[DFT (r2SCAN)] Ca5Si3 (I4/mcm, tetragonal): ZPE-induced relative change in equilibrium volume = 0.57 % of volume, average atomic volume at 300 K = 27.34 Å^3/atom, theoretical density at a temperature of 300 K = 2.16 g/cm³, bulk modulus K0 in the static approximation = 43 GPa, K(T = 0 K) = 42 GPa, K(T = 300 K) = 41 GPa [observed: volume = 27.13 Å³/atom (diffraction), density = 2.22 g/cm³ (Cr5B3 type, single crystal, X-ray density)]
[DFT (r2SCAN)] TiN: ZPE-induced relative change in equilibrium volume = 0.76 % of volume, average atomic volume at 300 K = 9.58 Å^3/atom, theoretical density at a temperature of 300 K = 5.36 g/cm³, bulk modulus K0 in the static approximation = 295 GPa, K(T = 0 K) = 287 GPa, K(T = 300 K) = 284 GPa [observed: volume = 9.51 Å³/atom (diffraction), density = 5.4 g/cm³ (face-centred cubic, 298 K), bulk modulus = 318 GPa (rock-salt)]
[DFT (r2SCAN)] TiW7 (Im-3m, cubic): ZPE-induced relative change in equilibrium volume = 0.19 % of volume, average atomic volume at 300 K = 15.89 Å^3/atom, theoretical density at a temperature of 300 K = 17.43 g/cm³, bulk modulus K0 in the static approximation = 291 GPa, K(T = 0 K) = 289 GPa, K(T = 300 K) = 286 GPa
[DFT (r2SCAN)] Heusler Co2FeGe: ZPE-induced relative change in equilibrium volume = 0.49 % of volume, average atomic volume at 300 K = 11.72 Å^3/atom, theoretical density at a temperature of 300 K = 8.73 g/cm³, bulk modulus K0 in the static approximation = 209 GPa, K(T = 0 K) = 205 GPa, K(T = 300 K) = 200 GPa